* ZrHf3CN3 in Pmm2, No. 25: PBE volume 12.0 Å³/atom
* ZrCo2Si2 in I4/mmm, No. 139, (001) biaxial strain, ε = -2%: SevenNet-l3i5 (machine-learned potential) energy relative to the unstrained cell 8.514 meV/atom, mean in-plane stress, positive in tension -5.110 GPa
* platinum disulphide in P-3m1, No. 164: GFN1-xTB (tight binding) volume 16.0 Å³/atom; vs measured: volume 18.26 Å³/atom (diffraction)
* Zn3Cd2Se4Te in Imm2, No. 44, +3% (001) biaxial strain, out-of-plane dimension fixed: PBE (remark: doubtful) hole mass (harmonic mean over directions) 0.145 m_e
* ordered Cd0.75Hg0.25S in Cm, No. 8: HSE06 calculated smallest direct gap 1.455 eV
* ordered SnS0.5Se0.5 in Imma, No. 74: revPBE volume 27.0 Å³/atom
* ZrHfMg2O6 in P4/mmm, No. 123: PBE energy of formation -2.52 eV/atom
* AuCuSn2 in Pnnm, +2% uniaxial strain along [001]: CHGNet 0.3.0 (machine-learned potential) volume 21.7 Å³/atom
* Ni2BaP2O8 in R-3, No. 148, +1.5% (10-10) biaxial strain, out-of-plane dimension fixed: vdW-DF-cx net moment 0.00 μB/atom
* InSe, sheet: MACE-MPA-0 (machine-learned potential) (remark: without LO-TO splitting) top optical phonon 213 cm-1
* RhIr in P4/mmm, No. 123: PBE (remark: without LO-TO splitting) top optical phonon 206 cm-1
* InCuNF in P3m1, No. 156: WC volume 15.3 Å³/atom
* AlCd in R-3m, No. 166: PET-OMat-S (machine-learned potential) energy of formation 0.12 eV/atom
* SnZn4SiO8 in I-4, No. 82: PBEsol calculated band gap 1.74 eV
* Tl3VSe4 in I-43m: PBEsol lowest optical phonon at the zone centre (negative if imaginary) 30.96 cm⁻¹, mean electronic relative permittivity 10.12, long-wavelength refractive index (mean over directions) 3.180, birefringence (extraordinary less ordinary index) 0.000
* Mg3Zn2O5 in C2/m, +1.5% uniaxial strain along [001]: PBEsol lattice constant a 9.954 Å, lattice constant b 2.988 Å, lattice constant c 7.438 Å, density 4.915 g/cm³, mean distance to the nearest neighbour 2.111 Å, shortest distance from O to its first shell of neighbours 2.094 Å
* TaSi5Ge6 in Pmm2, No. 25: PBEsol (remark: doubtful) density of states within about 0.4 eV of the Fermi level 0.300 states/eV per atom
* WCrP4 in Cm: r2SCAN density of states within about 0.2 eV of the Fermi level 0.167 states/eV per atom
* GaInSSe in P-6m2, No. 187: optB88-vdW mean electron mass 0.12 m_e
* ScYLa2O6 in P3m1, No. 156: PBE volume 14.7 Å³/atom
* Al2CuPtRu2 in P4/mmm, No. 123: PBE density 10.39 g/cm³, mean distance to the nearest neighbour 2.583 Å, lattice constant a 3.040 Å, lattice constant c 8.905 Å, mean distance from the Pt site to its 8 nearest neighbours 2.689 Å
* scandium orthotantalate in P-1, No. 2, +1.5% strain applied along the [100] axis: PBEsol (remark: without LO-TO splitting) top optical phonon 786 cm-1
* In2PCl in P-6m2, No. 187: PBEsol0 calculated band gap 1.71 eV
* GaLiCs2H4F2 in C2/m, No. 12, +2% [001] uniaxial strain, lateral dimensions fixed: PBEsol (remark: without LO-TO splitting) top optical phonon 1485 cm-1
* Ni7Co2Fe3 in Pmm2, No. 25: EAM (force field) bulk modulus 160 GPa
* zinc blende tin monocarbide in F-43m, No. 216: SCAN volume 16.0 Å³/atom
* wurtzite MgTe in P63mc, +4.5% biaxial strain in the (10-10) plane, other dimensions held: PBEsol calculated smallest direct gap 1.892 eV; vs measured: unstrained MgTe (β, wurtzite, P63mc): band gap 3.49 eV (direct)
* Al3Ru2Ti3 in Pmm2, No. 25, +1.6% strain applied along the [100] axis: PBEsol density of states within about 0.2 eV of the Fermi level 0.880 states/eV per atom, spin polarisation near the Fermi level -3.84 %
* Na2ScMnF7 in Ima2: PBE+U largest spin moment on one atom 4.670 μB
* ordered Ba0.75Ca0.25Br2 in Pm-3m, No. 221: PET-MAD-S 1.6+D3(BJ) (machine-learned potential) shear modulus (Hill average) 9.18 GPa, Young's modulus (Hill average) 24.97 GPa, elastic constant C11 55.00 GPa, elastic constant C12 17.14 GPa, elastic constant C44 5.39 GPa, Poisson's ratio (Hill average) 0.360
* CuAu-ordered InGaSb2 in P-4m2: PBE bulk modulus 40 GPa
* CsY2CuS4 in Cmcm: PET-MAD-S 1.6 (machine-learned potential) volume 24.3 Å³/atom